Simulation summary

## Zr6GeSi (space group P-4)
DFT (r2SCAN) results
ΔHf: -0.60 eV atom⁻¹

## SrIn2P2 (space group P63/mmc)
r2SCAN+rVV10 results
cell volume per atom: 26.1 Å³/atom
lab value: volume = 25.86 Å³/atom (90 K, diffraction)